## tetragonal Ta₂Ru₃Al (space group P4/mmm, No. 123)
TM results
remark: doubtful: it includes the strain energy of another functional's geometry
formation enthalpy: -0.5 eV/atom

## LiAg3ZrSe4 (space group P-43m)
r²SCAN results
formation enthalpy: -0.8 eV/atom

## tetragonal Cs₂RuO₂Cl₄ (space group I4/mmm, No. 139)
MS-PBEl results
remark: doubtful: it includes the strain energy of another functional's geometry
formation enthalpy: -1.3 eV/atom

## orthorhombic Pt₂Cu₅Ge (space group Pbam, No. 55)
HSE06 results
remark: doubtful: it includes the strain energy of another functional's geometry
formation enthalpy: -0.3 eV/atom

## double perovskite Cs₂NaLaCl₆
SevenNet-l3i5+D3(BJ) (machine-learned potential) results
formation enthalpy: -2.3 eV/atom
measured: formation enthalpy -2391 kJ/mol, or -2.478 eV/atom (ideal cryolite (elpasolite), cubic, single crystal, 298 K, solution calorimetry with thermochemical cycle)

## monoclinic VMo₂ (space group P2₁/m, No. 11)
PBEsol results
formation enthalpy: -0.1 eV/atom

## Fe2Pd12ZnHg (space group I4/mmm)
r2SCAN-L results
remark: doubtful: it includes the strain energy of another functional's geometry
formation enthalpy: -0.1 eV/atom

## CsPdO6I (space group P312)
r²SCAN results
formation enthalpy: -0.8 eV/atom

## tetragonal K₂LaReN₄ (space group I4̄, No. 82)
r2SCAN+SOC results
remark: doubtful: it includes the strain energy of another functional's geometry
formation enthalpy: -0.8 eV/atom

## Ag2Ti2HfS6 (space group P-31m)
vdW-DF-cx results
remark: doubtful: it includes the strain energy of another functional's geometry
formation enthalpy: -1.2 eV/atom

## monoclinic ordered Cd₀.₇₅Hg₀.₂₅Se₀.₂₅Te₀.₇₅ (space group Cm, No. 8)
HSE06 results
formation enthalpy: -0.5 eV/atom

## NbPdSi (space group Pnma)
PBEsol results
formation enthalpy: -0.8 eV/atom

## CsLiMgS2 (space group I-4m2)
r²SCAN results
formation enthalpy: -1.6 eV/atom

## monoclinic Ti₃Si₅Ge (space group C2, No. 5)
PET-MAD-S 1.6 (machine-learned potential) results
formation enthalpy: -0.5 eV/atom

## YMoW3Cu3O12 (space group R-3)
PBEsol results
formation enthalpy: -1.7 eV/atom

## orthorhombic Pt₃Sb₂ (space group Ibam, No. 72)
r²SCAN results
formation enthalpy: -0.4 eV/atom

## monoclinic Ti₂VSe₆ (space group C2/m, No. 12)
r2SCAN+D3(BJ) results
remark: doubtful: it includes the strain energy of another functional's geometry
formation enthalpy: -1.1 eV/atom

## Te2SeO7 (space group Pmn21)
rVV10 results
formation enthalpy: -0.9 eV/atom

## Sc4AlN3 (space group P63/mmc)
MACE-MPA-0 (machine-learned potential) results
formation enthalpy: -1.6 eV/atom

## monoclinic Y₃Sc₃C₂ (space group C2, No. 5)
r2SCAN+SOC results
formation enthalpy: -0.3 eV/atom

## cubic Sr₂SnBiO₆ (space group Fm3̄m, No. 225)
HSE06 results
remark: doubtful: it includes the strain energy of another functional's geometry
formation enthalpy: -1.9 eV/atom

## orthorhombic CaMg₂CdTeSe₃ (space group Immm, No. 71)
r²SCAN results
formation enthalpy: -1.3 eV/atom

## tetragonal Sr₂SnO₄ (space group P4₂/ncm, No. 138)
HSE06 results
formation enthalpy: -2.4 eV/atom

## tetragonal Rh₅AgIn₄ (space group P4/mmm, No. 123)
PET-MAD-S 1.6 (machine-learned potential) results
formation enthalpy: -0.4 eV/atom

## rhombohedral LuH₂Br (space group R3̄m, No. 166), freestanding sheet, 1-layer
rVV10 results
formation enthalpy: -1.1 eV/atom

## hexagonal Ru₅Pt (space group P6̄m2, No. 187)
PET-OMAD-S (machine-learned potential) results
formation enthalpy: 0.0 eV/atom

## cubic Sc₂RuIr (space group Fm3̄m, No. 225)
TM results
remark: doubtful: it includes the strain energy of another functional's geometry
formation enthalpy: -0.8 eV/atom

## tetragonal ordered Ga₀.₅Al₀.₅Bi (space group I4̄2d, No. 122)
r²SCAN results
formation enthalpy: 0.0 eV/atom

## Y6MoO12 (space group R-3)
r2SCAN+D3(BJ) results
formation enthalpy: -3.6 eV/atom

## tetragonal Zr₂TiSi₂ (space group P4/mbm, No. 127)
GAM results
remark: doubtful: it includes the strain energy of another functional's geometry
formation enthalpy: -1.0 eV/atom

## orthorhombic Ti₂ZnGe₃ (space group Amm2, No. 38)
PET-OMat-S (machine-learned potential) results
formation enthalpy: -0.4 eV/atom

## La2CoCuO6 (space group R-3)
r²SCAN results
remark: doubtful
formation enthalpy: -2.4 eV/atom